Simulation summary

At the DFT (r2SCAN) level, SrYO<sub>2</sub>I (I4mm) shows an average volume per atom of 23 A^3/atom.

At the MACE-MPA-0 (machine-learned potential) level, the Y-Ir-Ga compound Y<sub>2</sub>Ir<sub>3</sub>Ga (R-3m) shows a shear modulus (VRH average) of 49.05 GPa, an E<sub>Hill</sub> of 132.9 GPa, an elastic modulus C<sub>11</sub> of 231.6 GPa, an elastic modulus C<sub>12</sub> of 107.6 GPa, an elastic modulus C<sub>13</sub> of 111.8 GPa and an elastic modulus C<sub>33</sub> of 246.4 GPa.

According to DFT (r2SCAN), W2Ag2CuAl3 (P4mm) has an enthalpy of formation of 0.3 eV per atom.

At the DFT (LDA) level, the Zr-Ti-Mn-Rh compound Zr<sub>2</sub>Ti<sub>2</sub>Mn<sub>3</sub>Rh (P4/mmm) (4/4 superlattice) (remark: doubtful: it includes the strain energy of another functional's geometry) shows an enthalpy of formation of -0.1 eV per atom.

At the DFT (r2SCAN) level, the Ba-Sr-Pd-Pt compound Ba<sub>4</sub>Sr<sub>6</sub>PdPt (Pmmn) (2/2 superlattice) shows an enthalpy of formation of -0.3 eV per atom.

At the SevenNet-l3i5 (machine-learned potential) level, the Nb-Ni-Ru compound Nb<sub>2</sub>NiRu (P4/mmm) (1/1 superlattice) shows an average volume per atom of 15 A^3/atom.

According to hybrid DFT (HSE06), Sr<sub>2</sub>Ag<sub>4</sub>ZnGe<sub>3</sub> (strontium silver zinc germanide) (P-4m2) has a calculated band gap E<sub>g</sub> of 0.0 eV.

At the hybrid DFT (HSE06) level, CsLuTe<sub>2</sub> (cesium lutetium telluride) (R-3m) shows a lattice constant a of 4.478 Å, a cell parameter along the c axis of 26.60 Å, a ρ<sub>calc</sub> of 6.071 g/cc, an average distance from each atom to its closest neighbor of 3.252 Å and a mean bond length at the Lu site for 6-fold coordination of 3.071 Å.

According to DFT (PBEsol), the Fe-Al-Ga compound Fe<sub>6</sub>AlGa (P4/mmm) (1/1 superlattice) has an average volume per atom of 11 A^3/atom.

According to DFT (PBEsol), FeNiCo6Al4 (Pmmm) (2 + 2 superlattice) has a magnetic moment per atom of 0.6 μ_B/atom.

According to hybrid DFT (HSE06), the Ir-Co-Ni compound Ir<sub>2</sub>CoNi (I-4m2) has a calculated band gap E<sub>g</sub> of 0.0 eV.

At the DFT (r2SCAN) level, monoclinic BaBiO<sub>3</sub> (C2/m) shows an average volume per atom of 17 A^3/atom. Experimentally, it has a volume of 16.51 Å³/atom (diffraction).

At the vdW-DF-cx level, MnCu2Ag2ZnAl2 (P4mm) (1 + 1 superlattice) shows a magnetic moment per atom of 0.4 μ_B/atom.

At the optPBE-vdW level, the Os-Al compound Os<sub>4</sub>Al (I4/m) shows an average volume per atom of 15 A^3/atom.

At the HISS level, the Cu-In compound Cu<sub>3</sub>In (Pmmn) shows a density of states N(E) averaged over approximately E<sub>F</sub> ± 0.4 eV of 0.246 states/eV per atom.

According to MACE-MPA-0 (machine-learned potential), TaTiSi<sub>2</sub> (tantalum titanium silicide) (Pmc2<sub>1</sub>) (2/2 superlattice) has an elastic-constant Debye temperature T<sub>D</sub> of 464.4 K.

According to vdW-DF, a two-dimensional structure of Ni<sub>2</sub>AsSe<sub>2</sub> (remark: doubtful: it includes the strain energy of another functional's geometry) has an enthalpy of formation of -0.1 eV per atom.

At the PET-OMAD-S (machine-learned potential) level, the Zr-Ir-Sn compound ZrIr<sub>2</sub>Sn (Cmcm) shows a shear modulus (VRH average) of 58.36 GPa, an E<sub>Hill</sub> of 157.6 GPa, a Γ-point frequency of the computational cell's topmost phonon branch of 219.5 1/cm, a Poisson's ratio (Voigt–Reuss–Hill average) of 0.350, a longitudinal wave velocity of the polycrystalline aggregate of 4.247 km s⁻¹ and a shear sound speed (polycrystalline) of 2.039 km s⁻¹.

At the PET-MAD-S 1.6 (machine-learned potential) level, TaNbAsP (Pm) (2/2 superlattice) shows a bulk modulus of 164 GPa.

According to r2SCAN+rVV10, MgZnS2 (P3m1) (3 + 3 superlattice) has an average volume per atom of 21 A^3/atom.

At the HISS level, ScCoBC (Pmm2) (2/2 superlattice) shows a calculated band gap E<sub>g</sub> of 0.0 eV.

At the DFT (PBEsol) level, BGe2As (I-42d) shows an average volume per atom of 18 A^3/atom.

At the hybrid DFT (HSE06) level, Cs<sub>2</sub>PdBiSb (cesium palladium bismuth antimonide) (Amm2) (1/1 superlattice) shows an enthalpy of formation of -0.6 eV per atom.

At the DFT (PBEsol) level, the Zn-Ir-Co compound Zn<sub>3</sub>Ir<sub>3</sub>Co<sub>2</sub> (Pmmn) (2/2 superlattice) (remark: doubtful) shows a magnetic moment per atom of 0.1 μ_B/atom.